Computed values

With r²SCAN+D3(BJ)-ATM, we obtain for ScNbS4 [P2/c] a calculated energy band gap of 0.5 eV. With r²SCAN, we obtain for tetragonal CuIn2AsSe2 [I-4m2] a lattice parameter a of 4.211 Å, a c-axis lattice parameter of 17.52 Å, a theoretical density of 5.623 g/cm3, a mean NN distance of 2.530 Å, a shortest In nearest-neighbour distance of 2.619 Å and a longest In bond length in the first coordination shell of 2.638 Å. With r²SCAN, we obtain for Rb2HfCl4Br2 [I4/m] a lattice parameter a of 7.292 Å, a c-axis lattice parameter of 10.66 Å, a theoretical density of 3.814 g/cm3 and a mean NN distance of 2.715 Å. Calculations on CaSnO3 [R-3] with PBEsol+D3 yield a calculated energy band gap of 2.8 eV. In experiments on CaSnO3 (R-3), the band gap is 4.4 eV (powder, optical absorption). Calculations on trigonal Rb2TeO3 [P321] (+1.5% (0001) biaxial strain) with HSE yield a lattice parameter a of 6.664 Å, a c-axis lattice parameter of 7.527 Å, a theoretical density of 3.975 g/cm3, a mean NN distance of 2.231 Å, a shortest Rb nearest-neighbour distance of 2.880 Å and a longest Rb bond length in the first coordination shell of 3.203 Å. Calculations on YHfAl6 [P-6m2] with r²SCAN+SOC yield an enthalpy of formation of -0.4 eV/atom. Calculations on trigonal Zr2S2SeTe [P3m1] with rev-vdW-DF2 yield a bulk modulus B_0 of 35 GPa. Calculations on Mg5S2Te3 [I-4m2] (+5.4% shear strain between [110] and [001]) with GGA-PBEsol yield a calculated direct band gap of 2.130 eV. With DFT-LDA, we obtain for Al2NP [Pmn21] (at 12 GPa) a cell volume per atom of 13 A^3/atom. With WC, we obtain for trigonal ordered Sn0.25Si0.75 [P3m1] (-0.75% (0001) biaxial strain) a calculated energy band gap of 0.0 eV. Calculations on orthorhombic Cs2Ni2CoS4 [Fmmm] with HSE yield an enthalpy of formation of -1.0 eV/atom. With GGA-PBEsol, we obtain for tetragonal MgHgSiGeP4 [I-4] a m_h* (harmonic average over directions) of 0.259 m_0, a G_VRH of 35.45 GPa, a Hill-averaged Young's modulus of 92.05 GPa, an elastic constant C11 of 111.4 GPa, an elastic constant C12 of 58.98 GPa and an elastic constant C13 of 61.46 GPa. Calculations on A15 V3Pt [Pm-3n] (uniaxially strained by -0.75% along [110]) with r²SCAN+SOC yield a calculated energy band gap of 0.0 eV. Experiment gives unstrained V3Pt (A15, Pm-3n) a band gap of 0 eV (a metal, no gap). Calculations on rhombohedral ordered CdSe0.75Te0.25 [R3m] with PET-OMat-S (machine-learned potential) yield a cell volume per atom of 31 A^3/atom. With Stillinger-Weber (force field), we obtain for monoclinic Zn2HgSe2Te [Cm] (shear strain of +0.75% between the [100] and [010] directions) a frequency of the lowest Γ-point optical mode (negative values denote imaginary frequencies) of 45.56 cm-1. With PBEsol+DMFT, we obtain for orthorhombic SrRu2P2 [Fmmm] a largest screened d-shell local moment in the paramagnetic phase of 0.049 μB, a maximum short-time (τ = 0) d-shell moment of 1.426 μB and a quasiparticle mass enhancement 1/Z of 1.082. Calculations on monoclinic La6As2SbBi2P [C2/m] with r²SCAN yield an electronic density of states near the Fermi level (within about 0.4 eV) of 0.147 states/eV per atom, a highest Γ-point phonon frequency of the simulation cell of 207.0 cm-1 and a mixing energy relative to La6As2SbBi3 and La6As2SbP3 in the C2/m structure of 11.30 meV per atom. Calculations on tetragonal ordered Sn0.75Ge0.25O2 [P-4m2] ((110) plane strained biaxially by +2%, remaining dimensions unchanged) with r²SCAN (remark: without LO-TO splitting) yield a top zone-centre optical mode of 748 cm-1. With PET-MAD-S 1.6 (machine-learned potential), we obtain for ScPdCuSn [F-43m] an enthalpy of formation of -0.6 eV/atom. Calculations on rhombohedral BaAs2B2O7 [R32] with r²SCAN yield an elastic constant C13 of 57.36 GPa, an elastic constant C33 of 99.48 GPa, an elastic constant C44 of 29.69 GPa, a Poisson's ratio from the Hill-averaged bulk and shear moduli of 0.283, a longitudinal sound velocity v_l (polycrystalline) of 5.925 km/s and a transverse wave speed c_T in a polycrystalline solid of 3.262 km/s. With MS0, we obtain for tetragonal SrZrPd2 [P4/mmm] an electronic density of states near the Fermi level (within about 0.2 eV) of 0.613 states/eV per atom. With rSCAN, we obtain for orthorhombic PdPtGe2 [Pmn2_1] an electronic density of states near the Fermi level (within about 0.4 eV) of 0.269 states/eV per atom. With r²SCAN, we obtain for TiBiS2 [P-6m2] (+3.6% shear strain between [11-20] and [0001]) (remark: doubtful) an avg. Fermi velocity v_F of 7.132 10⁵ m/s. With GGA-PBEsol, we obtain for tetragonal Ca4AuGa [P4/mmm] an enthalpy of formation of -0.4 eV/atom.